Simulation summary

vdW-DF3-opt1 predicts that Ag3PS4 (Pmn21) has a calculated smallest direct gap of 0.933 eV. As measured, it has an optical gap of 2.43 eV (at room temperature, by diffuse reflectance). PBEsol+D3(BJ) predicts that Be₂Al₂Si₂P₃N₃ (P1, no. 1) (remark: doubtful: it includes the strain energy of another functional's geometry) has a formation energy of -0.66 eV/atom. DFT-PBEsol gives Rb₂K₃AgO₂Te (Pmm2, no. 25) (biaxial ε∥ = +3%, (100) plane) a lowest optical phonon at the zone centre (negative if imaginary) of 45.79 cm⁻¹, a mean electronic relative permittivity of 3.456 and a long-wavelength refractive index (mean over directions) of 1.859. MS-PBEl predicts that Sc₂CoAg (P4/mmm, no. 123) has a density of states within about 0.2 eV of the Fermi level of 0.614 states/eV per atom, a mean Fermi velocity of 4.754 10⁵ m/s, a spin polarisation near the Fermi level of 11.99 % and a largest spin moment on one atom of 1.364 μB. DFT-HSE06 gives ordered Mg₀.₅Hg₀.₅O (R3̄m, no. 166) (+1% axial strain in the [11̄00] direction) a mean transverse strain of -0.187 %. rVV10 predicts that ordered Hf₀.₅Ti₀.₅Se₂ (P2/m, no. 10) (biaxial ε∥ = +2%, (100) plane) has a density of states within about 0.2 eV of the Fermi level of 0.247 states/eV per atom, an energy relative to the unstrained cell of 6.916 meV/atom and a mean in-plane stress, positive in tension of 2.297 GPa. DFT (LDA) gives Ba₃SSe₂ (Immm, no. 71) a calculated band gap of 1.74 eV. DFT-PBEsol gives Tl4GeSb2Te (I-42m) a bulk modulus of 35 GPa.